Computed values

Calculations on a thin (100)-oriented layer of Rb₂NiH₄ (about 9 Å thick (on the ordered crystal's own axes), with Cl for the outermost H) with PBEsol yield a theoretical smallest direct gap of 1.569 eV.
With HSE06, we obtain for the (101̄0) surface plane of hexagonal SrNiO₃ (strontium nickelate) (P6₃mc) (18.5 Å film) a theoretical smallest direct gap of 3.333 eV.
With HSE06, we obtain for a monoclinic BaCuBiTe₃(010) slab (P2₁/m) (4.4 Å film) a theoretical smallest direct gap of 1.889 eV.
Calculations on orthorhombic ScNbCo₂Sb₂ (Pmn2₁) with GW (G0W0 from r²SCAN) yield a theoretical smallest direct gap of 1.350 eV.
Calculations on ScOBr (Pmmn) with HSEsol yield a theoretical smallest direct gap of 4.833 eV.
Calculations on monoclinic Y₂ScAlN₄ (C2/m) with HSEsol yield a theoretical smallest direct gap of 2.265 eV.
Calculations on the (010) surface plane of monoclinic Al₂Te₃ (aluminum telluride) (Cc) (6.3 Å film) with HSE06 yield a theoretical smallest direct gap of 1.869 eV. Experiment gives bulk Al2Te3 (wurtzite, P63mc) an optical gap of 2.2 eV (300 K).
Calculations on an orthorhombic Sr₂ZnPAs(110) slab (Cmc2₁) (4.1 Å film) with HISS yield a theoretical smallest direct gap of 1.815 eV.
Calculations on orthorhombic Sr₃SSe₂ (Immm) with GW (G0W0 from r²SCAN) yield a theoretical smallest direct gap of 4.180 eV.
Calculations on monoclinic KTaO₃ (potassium tantalate) (C2/c) with HISS yield a theoretical smallest direct gap of 5.769 eV. Experiment gives KTaO3 (Pm-3m) a smallest direct gap of 4.15 eV (295 K, spectroscopic ellipsometry).
Calculations on an orthorhombic CdHg₄SeTe₄(010) slab (Imm2) (9.1 Å film) with HISS yield a theoretical smallest direct gap of 1.563 eV.
Calculations on InAl2Sb3 (Cc) with r²SCAN+D3(BJ) yield a theoretical smallest direct gap of 1.353 eV.
With HSE06, we obtain for a hexagonal AuRhO₂(101̄0) slab (P6₃/mmc) (13.3 Å film) a theoretical smallest direct gap of 1.254 eV.
With PBEsol, we obtain for rhombohedral Ga₂AlB₂As₅ (R3m) (remark: doubtful: the gap is so narrow that the bands may be crossed or inverted) a theoretical smallest direct gap of 0.150 eV.
Calculations on monoclinic Al₆PAs₅ (Cm) with PBEsol yield a theoretical smallest direct gap of 1.567 eV.
With PBEsol, we obtain for a monoclinic Rb₃LuF₆(010) slab (C2/m) (13.1 Å film) a theoretical smallest direct gap of 4.927 eV.
With LDA, we obtain for CaLaAgTe3 (P21/m) a theoretical smallest direct gap of 0.713 eV.
With HSE06, we obtain for the (010) surface plane of monoclinic CdSnO₃ (cadmium metastannate) (P2₁/m) (11.4 Å film) a theoretical smallest direct gap of 2.333 eV. In experiments on bulk CdSnO3 (Pnma), the optical gap is 3.0 eV (at an unstated temperature).
With HSE06, we obtain for a monoclinic Sn₃Se₄(110) slab (C2/m) (11.5 Å film) a theoretical smallest direct gap of 0.283 eV.
Calculations on the (111) surface of Cs2CeCl6 (Fm-3m) (18.3 Å film) with HISS yield a theoretical smallest direct gap of 4.013 eV.
Calculations on a rhombohedral KCd₂Zn₂As₃(112̄0) slab (R3̄m) (8.4 Å film) with PBEsol yield a theoretical smallest direct gap of 0.559 eV.
With HSEsol+SOC, we obtain for a tetragonal HfGeSe(100) slab (P4/nmm) (7.4 Å film) a theoretical smallest direct gap of 0.169 eV.
With PBEsol, we obtain for the (10-10) surface of InAl2P2As (P63mc) (3.5 Å film) a theoretical smallest direct gap of 1.893 eV.
With HISS, we obtain for trigonal Na₂ThAs₂ (P3̄m1) a theoretical smallest direct gap of 2.278 eV.
With HISS, we obtain for a monoclinic Ga₂BP₃(010) slab (Cm) (10.9 Å film) a theoretical smallest direct gap of 1.950 eV.
Calculations on a monoclinic Sr₂ScSbO₆(010) slab (P2₁/c) (11.4 Å film) with WC yield a theoretical smallest direct gap of 2.390 eV.
Calculations on orthorhombic In₄GaN₅ (Imm2) with HSEsol yield a theoretical smallest direct gap of 0.754 eV and a hole mass (harmonic mean over directions) of 0.199 m_e. In the lab, Ga0.2In0.8N (alloy, P63mc) shows a band gap of 0.98 eV (film, 10 K, photoluminescence).
Calculations on a rhombohedral InAl₃As₃Sb(112̄0) slab (R3m) (8.4 Å film) with PBEsol yield a theoretical smallest direct gap of 1.227 eV.
With HSE12s, we obtain for a sheet of W2Mo3S4Se6 (Cm) (1 layer) a theoretical smallest direct gap of 1.888 eV.
With HISS+SOC, we obtain for a two-dimensional crystal of monoclinic SrCaI₄ (P2/m) (2 layers) a theoretical smallest direct gap of 5.054 eV.
Calculations on a two-dimensional crystal of monoclinic Sn₅S₆Se₄ (C2/m) (1 layer) with LDA yield a theoretical smallest direct gap of 0.936 eV. Measurements on bulk SnS1.2Se0.8 (alloy, P-3m1) find a band gap of 1.71 eV (300 K, piezoreflectance).
With PBEsol, we obtain for an orthorhombic RaAg₂SnSe₄(010) slab (I222) (11.3 Å film) a theoretical smallest direct gap of 0.962 eV.